Compound & Space group & System & Functional & Remark & Result & expt. \\
\hline
nickel monoaluminide & P2$_1$3, no. 198 & - & SevenNet-0 (machine-learned potential) & - & E$_{form}$ -0.64 eV/atom & NiAl (Pm-3m): formation enthalpy -121 kJ/mol \\
Ca2MgAg4In3 & P-4m2 & - & DFT (PBEsol) & - & volume 23.0 Å^3/atom & - \\
GdYO$_4$ & Cm, no. 8 & on the lattice of LuYO4 & TM & - & calculated energy gap 3.49 eV & - \\
ScB$_4$As$_5$ & I$\bar{4}$, no. 82 & - & DFT (PBEsol) & - & calculated energy gap 0.91 eV & - \\
ScLaSe3 & P21/m & - & DFT (PBEsol) & - & E$_{form}$ -1.80 eV/atom & - \\
HfZrTiNi4As3P & Pm & -1% biaxial strain in the (001) plane & r2SCAN meta-GGA & - & volume 14.9 Å^3/atom & - \\
Hf2AuAl & I4/mmm & - & DFT-LDA & - & electronic density of states near the Fermi level (within about 0.2 eV) 0.873 states/eV per atom; mean Fermi speed 4.320 10⁵ m/s & - \\
zinc diselenide & Fm$\bar{3}$m, no. 225 & - & rSCAN & - & volume 21.3 Å^3/atom & - \\
C$_{17}$H$_{15}$NO$_4$ & P1, no. 1 & - & rVV10 & doubtful: the cell isn't fully relaxed & average electron effective mass 5.39 m₀ & - \\
Ta$_2$Cu & Fmmm, no. 69 & on the lattice of Ta2Au & DFT (PBEsol) & - & electronic density of states near the Fermi level (within about 0.2 eV) 0.733 states/eV per atom; mean Fermi speed 4.752 10⁵ m/s & - \\
MoNb$_3$CrN$_5$ & Imm2, no. 44 & - & r2SCAN meta-GGA & - & volume 10.3 Å^3/atom & - \\
iron monosulfide & P$\bar{6}$m2, no. 187 & at 6 GPa & DFT (PBEsol) & not the ground state & volume 12.1 Å^3/atom & FeS (P-62c) at ambient pressure: volume 15.11 Å³/atom (diffraction) \\
LiLu$_2$NbO$_6$ & P2$_1$/c, no. 14 & +1.6% biaxial strain in the (010) plane & HSE06+BSE & doubtful & binding energy E$_b$ of the lowest-energy direct exciton 0.984 eV; lowest dipole-allowed exciton energy 4.505 eV; refractive index at 589 nm including excitonic effects 2.178 & - \\
Co$_6$PdGe$_4$ & P3m1, no. 156 & - & SevenNet-0 (machine-learned potential) & - & G$_H$ 19.46 GPa; Hill Young's modulus E$_H$ 55.39 GPa; elastic stiffness c11 178.8 GPa; elastic stiffness c12 155.6 GPa; elastic stiffness c13 95.04 GPa; elastic stiffness c33 116.4 GPa & - \\
LuMn$_2$Sn$_2$ & I4/mmm, no. 139 & on the lattice of LuMn2Ge2 & DFT (PBEsol) & - & total magnetic moment per atom 0.73 Bohr magnetons per atom & - \\
InSc$_2$BSb$_4$ & P$\bar{4}$m2, no. 115 & - & PET-OMat-S (machine-learned potential) & without LO-TO splitting & top zone-centre optical mode 452 cm^-1 & - \\
KScIn$_2$Br$_6$ & R3, no. 146 & at 1.5 GPa & DFT (PBEsol) & - & lattice parameter a 7.958 Å; unit-cell parameter c 16.61 Å; mass density 4.337 g cm⁻³; nearest-neighbor distance averaged over all atoms 2.759 Å; shortest Sc–X distance (X in the first shell) 2.595 Å; maximum first-shell bond length around scandium 2.633 Å & - \\
trirutile MgBi$_2$O$_6$ & - & - & HSE06 hybrid DFT & - & calculated energy gap 1.00 eV & band gap 1.61 eV (trirutile) \\
Co$_3$Pt$_2$PdNi$_2$ & Pmmm, no. 47 & - & DFT-LDA & - & total magnetic moment per atom 1.02 Bohr magnetons per atom & - \\
potassium metaniobate & Pm$\bar{3}$m, no. 221 & +1% uniaxial strain along [001] & r2SCAN meta-GGA & - & onset energy of strong light absorption (abs. coeff. 10/μm) 2.802 eV; reflectance R at λ = 589 nm 20.30 %; refractive index at a wavelength of 589 nm 2.640; optical extinction coefficient at a wavelength of 589 nm 0.000; refractive index at a wavelength of 193 nm 1.572 & unstrained KNbO3 (Amm2): refractive index 2.33 (at 633 nm) \\
TaNbNi4 & P-3m1 & - & r2SCAN meta-GGA & - & mass density 11.13 g cm⁻³; nearest-neighbor distance averaged over all atoms 2.485 Å; lattice parameter a 4.756 Å; unit-cell parameter c 7.745 Å; average distance from the Ni site to its 6 nearest neighbors 2.380 Å & - \\
Bi$_6$In$_2$N & Fm$\bar{3}$m, no. 225 & - & r2SCAN meta-GGA & - & lowest ω$_{opt}$(Γ) (< 0 if imaginary) -182.7 cm^-1 & - \\
Hf$_3$Fe$_4$Sn & R$\bar{3}$m, no. 166 & - & rVV10 & without LO-TO splitting & top zone-centre optical mode 248 cm^-1 & - \\
Sc$_8$Ru$_6$CoRh & Cmmm, no. 65 & +3% uniaxial strain along [010] & DFT (PBEsol) & - & calculated energy gap 0.00 eV & - \\